Q: What does DFT-r2SCAN give for platinum pyrophosphate (PtP2O7) (P2_1/c)?
A: The centre of the most intense infrared absorption band is 1005 cm^-1, the absolute infrared intensity of the most intense band is 1914 km/mol, the total IR intensity is 10623 km/mol and the frequency of the highest polar LO mode is 1185 cm^-1.

Q: What does r²SCAN and r²SCAN+rVV10 give for InSiSe3 (P-31m)?
A: The ε(0) is 13.2.

Task: estimate the DFT-HSE06 result for titanium dibromide (TiBr2) (P-3m1).
Answer: ε_inf 3.79, RI 1.95, linear birefringence 0.221, sub-gap reflectivity R 0.103 and electronic contribution to the polarizability 9.38 Å³ per formula unit

Q: What does DFT-r2SCAN give for Y2Ag2SeS3 (Cm)?
A: The Ag RMS displacement per axis at 0 K is 0.052 Å, the Y RMS displacement per axis at 0 K is 0.041 Å, the Se RMS displacement per axis at 0 K is 0.043 Å and the S RMS displacement per axis at 0 K is 0.052 Å.

Task: estimate the DFT-r2SCAN result for BaInO3 (Pm-3m).
Answer: magnetic moment per atom 0.20 Bohr magnetons per atom

Q: What does DFT-r2SCAN give for GdSF (P4/nmm) (remark: without LO-TO splitting)?
A: The highest Γ-point phonon frequency is 361 cm^-1.

Task: estimate the DFT-r2SCAN result for Sr3(BO3)P (P6_3/mmc).
Answer: √⟨u_c²⟩ of O at 298 K 0.116 Å and 298 K rms displacement ⟨u_⊥c²⟩^(1/2) of oxygen atoms 0.078 Å

Task: estimate the HSE06+SOC result for holes in GaNbF6 (R-3).
Answer: thermoelectric power at 300 K and a carrier density of 1e+18 cm⁻³ 661 μV K⁻¹, thermoelectric power at 300 K and a carrier density of 1e+19 cm⁻³ 464 μV K⁻¹, thermoelectric power at 300 K and a carrier density of 1e+20 cm⁻³ 271 μV K⁻¹ and thermoelectric power at 300 K and a carrier density of 1e+21 cm⁻³ 112 μV K⁻¹

Q: What does DFT-r2SCAN give for Sr2MgMoO6 (P21/c)?
A: The Sr RMS displacement per axis at 298 K is 0.089 Å, the Mg RMS displacement per axis at 298 K is 0.068 Å, the Mo RMS displacement per axis at 298 K is 0.059 Å and the O RMS displacement per axis at 298 K is 0.095 Å.

Task: estimate the DFT-r2SCAN result for monoclinic Pt3Si (absolute temperature 600 K).
Answer: frequency below which phonons contribute 50% of κ_L 53 cm^-1 and frequency below which phonons contribute 90% of κ_L 128 cm^-1

Task: estimate the r²SCAN+rVV10 result for YAgTeSe (Cmm2).
Answer: Ag RMS displacement per axis at 298 K 0.169 Å, Y RMS displacement per axis at 298 K 0.103 Å, Te RMS displacement per axis at 298 K 0.109 Å and Se RMS displacement per axis at 298 K 0.110 Å

Q: What does DFT-r2SCAN give for RbCd(CO3)F (P-6c2)?
A: The volume is 15.3 Å3/atom.
As measured, it has a volume of 15.23 Å³/atom (293 K, diffraction).